DFT results

Crystal  Space group  Case  measured  Method  Remark  Result
Zr2NbHfSi4  #6  -  -  PET-OMat-S (machine-learned potential)  -  formation enthalpy -0.82 eV/atom
LaPb3  #221  -  -  r2SCAN  -  longitudinal acoustic velocity (polycrystalline average) 2.767 km s⁻¹; polycrystalline shear wave velocity 1.416 km s⁻¹; ΘD (elastic) 151.7 K
Ti2CrPt  #225  -  -  PET-OMat-S (machine-learned potential)  -  lowest zone-centre optic mode frequency (negative when imaginary) 191.4 cm-1
B2 RuNb  #221  -  volume = 16.14 Å³/atom (diffraction)  PBE  -  volume 16.0 A^3/atom
Cu4TiS4  I-42m  at 10 GPa  -  LDA  -  volume 15.0 A^3/atom
As3Sb  #6  -  -  LDA  without LO-TO splitting  highest phonon wavenumber at q = 0 (without LO–TO splitting) 219 cm-1
NbGeSiO6  P2  -  -  MACE-MPA-0 (machine-learned potential)  doubtful: it relaxed to a cell whose proportions differ from the given one's by over 8%  formation enthalpy -2.31 eV/atom
W4SSe7  P3m1  -  -  GFN1-xTB (tight binding)  -  electron effective mass m* 0.70 m0
Fe3Co3Pd2Ni4  Cm  +3.6% uniaxial strain along [100]  -  PW91  -  calculated band gap Eg 0.00 eV
CsRbGe2Cl6  #6  +1.6% uniaxial strain along [100]  -  PBEsol  -  volume 31.4 A^3/atom
Fe3PtB2  Fmm2  on the lattice of Fe3NiB2  -  PBE  -  calculated band gap Eg 0.00 eV
Zr2TiSiO8  #65  -  -  PBE  -  longest Si bond length in the first coordination shell 1.855 Å
Ni2GeNb  #59  -  -  PBEsol  -  volume 13.3 A^3/atom
W3ReSe8  #187  +1.6% uniaxial strain along [11-20]  -  HSE06  -  highest spin magnetic moment among all atomic sites 0.647 Bohr magnetons
In5As3Sb2  #5  -  -  PET-OMAD-S+D3(BJ) (machine-learned potential)  -  bulk modulus 53 GPa
IrOTe  #156  -  -  r²SCAN+rVV10  -  electronic DOS in a window of about ±0.2 eV centered on the Fermi energy 0.957 states/eV per atom; mean magnitude of the group velocity on the Fermi surface 2.508 10⁵ m/s
Hf2ZrGeO8  P-4m2  at 1.5 GPa  -  PBE  -  volume 11.1 A^3/atom
In2Ga2As3Bi  #156  -  -  PBE  -  volume 28.9 A^3/atom
Ti2CO  R-3m  -  -  MACE-MPA-0 (machine-learned potential)  -  bulk modulus 213 GPa
LaMnSi2  #63  -1% biaxial strain in the (100) plane  LaMnSi2 (Cmcm): a = 4.191, b = 17.68, c = 4.073 Å (powder X-ray diffraction, on the paper's own axes)  PBEsol  -  unit-cell parameter a 4.145 Å; unit-cell parameter b 17.34 Å; length of lattice vector c 3.952 Å; mass density 5.847 g/cc; average nearest-neighbor distance 2.525 Å; minimum first-shell distance around La 3.084 Å
MoCo3GeSi3  R3  -  -  PBE  -  volume 12.5 A^3/atom
Pb2ZrTiO6  #99  -  -  mBJ  -  calculated smallest direct gap 3.801 eV
WZrS4  -  2D sheet  -  PBE  -  unit-cell parameter a 3.337 Å; unit-cell parameter b 5.924 Å; average nearest-neighbor distance 2.459 Å; thickness d from the bottommost to the topmost atom 3.209 Å; minimum first-shell distance around S 2.442 Å; longest S bond length in the first coordination shell 2.626 Å
Si2GeO6  #21  +2% biaxial strain in the (010) plane  -  PET-MAD-S 1.6 (machine-learned potential)  -  volume 14.7 A^3/atom